Simulation summary

At the PET-OMat-S (machine-learned potential) level, Al$_{6}$Rh$_{2}$PtCo$_{2}$Ru [Pmm2] shows a cell volume per atom of 13.1 Å³ per atom. According to r2SCAN+D3(BJ), Cl [Cmce] (under 6 GPa pressure) has a cell volume per atom of 20.3 Å³ per atom. Experimentally, Cl (Cmce) at ambient pressure has a volume of 29.05 Å³/atom (diffraction). According to DFT (PBEsol), the francium zinc phosphide Fr$_{4}$ZnP$_{2}$ [R$\bar{3}$m] has a cell volume per atom of 42.7 Å³ per atom. According to HSE06 hybrid DFT, Pd$_{2}$SrAsP$_{3}$ [Imm2] ((010) plane strained biaxially by -1.6%) has a cell volume per atom of 19.7 Å³ per atom. At the DFT (PBEsol) level, the gold bismuth telluride AuBiTe [C2/c] (remark: doubtful: it relaxed to a cell whose proportions differ from the given one's by over 8%) shows a cell volume per atom of 27.1 Å³ per atom. According to r2SCAN+D3(BJ), SiS$_{2}$ [P6$_{3}$/mmc] has a cell volume per atom of 18.1 Å³ per atom. Experiment gives SiS2 (I-42d) a volume of 21.34 Å³/atom (diffraction). According to EAM (force field), Co2Ni3Al4 [Pmmm] (remark: doubtful: it relaxed to a cell whose proportions differ from the given one's by over 8%) has a cell volume per atom of 15.9 Å³ per atom. According to HISS, the zirconium cobalt silicide ZrCoSi [Pnma] ((100) plane strained biaxially by -3%) has a cell volume per atom of 13.8 Å³ per atom.